Simulation summary

crystal, symmetry, system, measured, method, remark, top zone-centre optical mode [cm⁻¹]
zinc-blende cadmium telluride, -, +1.6% uniaxial strain along [001], unstrained CdTe (F-43m): highest zone-centre phonon 141 cm⁻¹ (Raman scattering), PW91, without LO-TO splitting, 131
Ga2MgP2, R-3m, -, -, PBE, without LO-TO splitting, 309
ordered CdTe0.25S0.75, P-43m, +2.4% uniaxial strain along [111], -, LDA, without LO-TO splitting, 272
β-tin silicon, I41/amd, -, "Si (diamond, Fd-3m): highest zone-centre phonon 520.2 cm⁻¹ (single crystal, 298 K, Raman scattering)", rev-vdW-DF2, without LO-TO splitting, 316
Si3C2Ge, Cmc21, -, -, PET-MAD-S 1.6 (machine-learned potential), without LO-TO splitting, 808
zinc metasilicate, R32, -, -, WC, without LO-TO splitting, 803
GaSb, F-43m, on the lattice of GaBi, "unstrained GaSb (zinc blende, F-43m): highest zone-centre phonon 225.6 cm⁻¹ (Raman scattering)", PET-OMAD-S (machine-learned potential), without LO-TO splitting, 187
ordered Ge0.625Si0.375, P3m1, at 4 GPa, -, Tersoff (force field), without LO-TO splitting, 529
Sn2S3Se, Cm, +1.5% biaxial strain in the (100) plane, -, PBE+D3(BJ), without LO-TO splitting, 308
Mg2O6SiSn, R3, -, -, PBE, without LO-TO splitting, 674
NiPdSi2, Pmn21, -, -, PBEsol, without LO-TO splitting, 436
CdSSeZn, P3m1, -, -, PET-OMAD-S+D3(BJ) (machine-learned potential), without LO-TO splitting, 290
BiInLa, I41md, -, -, SevenNet-0 (machine-learned potential), doubtful: it relaxed to a cell whose proportions differ from the given one's by over 8%; without LO-TO splitting, 95
AuGaGe2Sc2, Pmm2, -, -, MACE-MPA-0 (machine-learned potential), without LO-TO splitting, 227
MoN, P-6m2, on the lattice of NbN, -, PBE, without LO-TO splitting, 423
HgZnTe2, P3m1, on the lattice of CdZnTe2, -, LDA, without LO-TO splitting, 182
barium digermanate, P-1, -, -, SevenNet-0 (machine-learned potential), without LO-TO splitting, 734
N5Sc4Y, Immm, -, -, PET-OMAD-S (machine-learned potential), without LO-TO splitting, 645
Ir2Sr, Fd-3m, -, -, PBEsol, without LO-TO splitting, 197
In4Sb3P, P-43m, -, -, LDA, without LO-TO splitting, 281
rock-salt yttrium monoselenide, Fm-3m, -, -, r2SCAN, without LO-TO splitting, 207
PPbSY, P4/mmm, -1.2% biaxial strain in the (001) plane, -, PBE, without LO-TO splitting, 214
InPO3, R32, -, -, PBE, without LO-TO splitting, 498
Pb3S2Se, Immm, -, -, optB88-vdW, without LO-TO splitting, 192
Ge2Si, C2/m, -0.5% biaxial strain in the (001) plane, -, PBE, without LO-TO splitting, 458
Cu2Pt, P-3m1, +0.5% biaxial strain in the (0001) plane, -, EAM (force field), without LO-TO splitting, 245
ordered InP0.5As0.5, P-4m2, +3.6% shear strain between [110] and [001], -, RPBE, without LO-TO splitting, 275
YAlO3, R32, -, -, MACE-MPA-0+D3(BJ) (machine-learned potential), without LO-TO splitting, 692
wurtzite InAs, P63mc, -, "InAs (P63mc): highest zone-centre phonon 217.2 cm⁻¹ (nanostructure, 78 K, Raman scattering)", LDA, without LO-TO splitting, 218
C3Si5, P-43m, -, -, r2SCAN, without LO-TO splitting, 688
F4ScTl, P4/mmm, +1% uniaxial strain along [001], -, PBEsol, without LO-TO splitting, 515
LuO6RbTi2, Amm2, -, -, MACE-MPA-0 (machine-learned potential), without LO-TO splitting, 764